DFT results

1. InAlP2 in P3m1, #156: HSE06@PBE computed band gap 2.15 eV [expt.: In0.5Al0.5P (zincblende random alloy, F-43m): smallest direct gap 2.6 eV (film, low-temperature optical absorption)]
2. copper niobium selenide in P-43m, #215, cell parameters taken from Cu3NbS4: HSE computed band gap 2.12 eV [expt.: Cu3NbSe4 (P-43m): optical gap 2.17 eV (from a Tauc plot for direct transitions, at an unstated temperature, by diffuse reflectance, on a powder)]
3. ScAlN2 in P-4m2, +2% biaxial strain in the (001) plane: GW (G0W0 from PBE) computed band gap 3.10 eV
4. rorisite (CaFCl) in P4/nmm, #129, biaxial ε∥ = +3%, (001) plane: HSE06@PBE computed band gap 7.36 eV
5. half-Heusler TiPtGe in F-43m, #216, external pressure of 3 GPa: HSE computed band gap 1.74 eV
6. MgZn2S3 in P3m1, #156: GW (G0W0 from PBE) computed band gap 3.64 eV
7. gahnite (zinc aluminate): HSE06@PBE computed band gap 5.95 eV
8. calcite lutetium orthoborate: GGA-PBEsol computed band gap 4.96 eV
9. Na2IBr in P4/mmm, #123: TPSS computed band gap 4.06 eV
10. BAlN2 in P-4m2, #115: HSE06@PBE computed band gap 4.44 eV
11. ZnCu in Pmma: GGA-PBEsol computed band gap 0.00 eV [expt.: ZnCu (Pm-3m): band gap 0 eV (metallic, no gap)]
12. antifluorite dipotassium telluride: GW (G0W0 from PBEsol) computed band gap 3.66 eV
13. boron nitride in P-6m2, #187, external pressure of 1.5 GPa: rev-vdW-DF2 computed band gap 4.27 eV [expt.: BN (P-6m2) at ambient pressure: optical gap 6.04 eV (deep-UV cryogenic micro-photoluminescence of the exciton)]
14. KSnP in P6_3mc, #186: HSE06@PBE computed band gap 1.49 eV
15. RuNbCN in R3m: LDA (remark: doubtful: the gap is so narrow that the bands may be crossed or inverted) computed band gap 0.03 eV
16. beryllium in P6_3/mmc, #194, uniaxial strain ∥ [0001]: -2.4%: PBE+D3(BJ) computed band gap 0.00 eV [expt.: unstrained Be (P63/mmc): band gap 0 eV (a metal, no gap)]